First-principles data

C$_5$Ir$_2$Ti$_6$ in #166 by r2SCAN meta-GGA -> atomic volume 11.3 Å^3/atom
InTe (indium monotelluride) in #194 by r2SCAN meta-GGA -> atomic volume 37.5 Å^3/atom; vs observed: InTe (Fm-3m): volume 29.22 Å³/atom (diffraction)
Co$_2$MoNbSi$_2$ in #31 by r2SCAN meta-GGA -> atomic volume 12.8 Å^3/atom
CsGaAl2As2Te2 in I-4m2 by HSE06+D3 -> atomic volume 28.0 Å^3/atom
B$_3$NV$_4$ in #63 by r2SCAN meta-GGA -> atomic volume 8.9 Å^3/atom
Ag$_8$Ga$_7$GdHg$_{16}$S$_{32}$ in #111 by HSEsol -> atomic volume 23.4 Å^3/atom
BaNbTcO7 in R-3 by r2SCAN meta-GGA -> atomic volume 15.4 Å^3/atom
C$_6$Zr$_7$ in #148 by r2SCAN meta-GGA -> atomic volume 14.2 Å^3/atom
CeMgV2O8 in C2/m by HSE06 hybrid DFT -> atomic volume 13.8 Å^3/atom
ordered K$_{0.5}$Na$_{0.5}$AlSiTeSe$_3$ in #1 by r2SCAN+rVV10 -> atomic volume 29.1 Å^3/atom
Ga4GeSb2Se in I-42m by r2SCAN+rVV10 -> atomic volume 26.0 Å^3/atom
IrPt$_3$Sn$_4$ in #164 by r2SCAN meta-GGA -> atomic volume 20.1 Å^3/atom
CaHf$_3$N$_5$Y in #160 by r2SCAN meta-GGA -> atomic volume 12.7 Å^3/atom
IrSnTe in #14 by r2SCAN+rVV10 -> atomic volume 22.4 Å^3/atom
Zn2PbSi6As8 in P4332 by r2SCAN meta-GGA -> atomic volume 23.6 Å^3/atom
Cu$_3$PS$_2$Se$_2$ in #7 by r2SCAN meta-GGA -> atomic volume 18.7 Å^3/atom
CuRu2Cl6 in Cm by r2SCAN meta-GGA -> atomic volume 20.4 Å^3/atom
Au$_2$O$_4$Sr in #88 by r2SCAN meta-GGA -> atomic volume 14.1 Å^3/atom; vs observed: volume 13.88 Å³/atom (diffraction)
CsCl-type InPd by DFT-LDA -> atomic volume 16.6 Å^3/atom
B$_3$CoTa in #63 by r2SCAN meta-GGA -> atomic volume 8.6 Å^3/atom
W9Re2N18 in P-62m by r2SCAN meta-GGA -> atomic volume 10.4 Å^3/atom
Ba$_{16}$NO$_{39}$ReW$_7$ in #8 by HSE06 hybrid DFT -> atomic volume 15.4 Å^3/atom
CsSc3O5 in P-6m2 by r2SCAN+rVV10 -> atomic volume 13.9 Å^3/atom
Y3Ru2In in Cmcm by rev-vdW-DF2 -> atomic volume 21.4 Å^3/atom
Cs$_2$Se$_{15}$Zr$_{10}$ in #150 by r2SCAN meta-GGA -> atomic volume 26.2 Å^3/atom
BaCeKO$_6$Ta in #216 by r2SCANh -> atomic volume 15.1 Å^3/atom
GaTaO$_4$ (gallium tantalate) in #18 by r2SCAN meta-GGA -> atomic volume 10.7 Å^3/atom
BiK$_{12}$Nb$_3$O$_{16}$ in #160 by r2SCAN meta-GGA -> atomic volume 16.6 Å^3/atom
Ce15BiO32 in Im-3m by r2SCAN meta-GGA -> atomic volume 13.4 Å^3/atom
Al$_{12}$Co$_{10}$Li$_7$Sr in #38 by r2SCAN meta-GGA -> atomic volume 15.0 Å^3/atom
In$_2$Na$_3$S$_6$Y in #12 by r2SCAN meta-GGA -> atomic volume 21.6 Å^3/atom
CdSnP$_2$ (cadmium tin phosphide) in #160 by r2SCAN+rVV10 -> atomic volume 25.5 Å^3/atom